Simulation summary

α-dicobalt silicate by revPBE+D3 (remark: D3 may have made this false) -> ΔE_f -1.48 eV per atom; vs observed: formation enthalpy -353 kcal/mol, or -2.19 eV/atom (single crystal, 298 K)
Cs2AgF4 (Cmce, no. 64) by revPBE+D3 -> ΔE_f -2.05 eV per atom
alpha-caesium antimony chloride (P321, no. 150) by DFT-PBE -> ΔE_f -1.47 eV per atom
NbMn2 (P6_3/mmc, no. 194) by rVV10 -> ΔE_f -0.20 eV per atom; vs observed: formation enthalpy -45.04 kJ/mol (C14 Laves, MgZn2-type, 298 K, drop isoperibolic calorimetry in Ni bath)
B2 LaMg by DFT-r2SCAN -> ΔE_f -0.13 eV per atom; vs observed: formation enthalpy -24.3 kJ/mol, or -0.126 eV/atom (β-brass type, 292 K)
orthorhombic perovskite calcium zirconium trioxide by vdW-DF2 -> ΔE_f -3.69 eV per atom; vs observed: formation enthalpy -1766.9 kJ/mol, or -3.6625 eV/atom (perovskite, 298.15 K)
B2 ScPt by DFT-r2SCAN -> ΔE_f -1.31 eV per atom; vs observed: formation enthalpy -209.6 kJ/mol
AgVO2(IO3)2 (Pccn, no. 56) by revPBE+D3 -> ΔE_f -0.76 eV per atom
monazite-type strontium selenate by DFT-r2SCAN -> ΔE_f -1.86 eV per atom; vs observed: formation enthalpy -1143 kJ/mol (298 K)
strontium aluminum niobate (Fm-3m, no. 225) by DFT (LDA) -> ΔE_f -3.40 eV per atom
paraelectric SbSI (Pnma) by RPBE (remark: it relaxed far from the starting structure) -> ΔE_f -0.32 eV per atom; vs observed: SbSI (phase not stated): formation enthalpy -25.4 kcal/mol (vapour pressure measurement)
α-quartz-type gallium(III) arsenate (P3_121, no. 152) by revTPSS -> ΔE_f -1.48 eV per atom; vs observed: formation enthalpy -240.6 kcal/mol (298 K)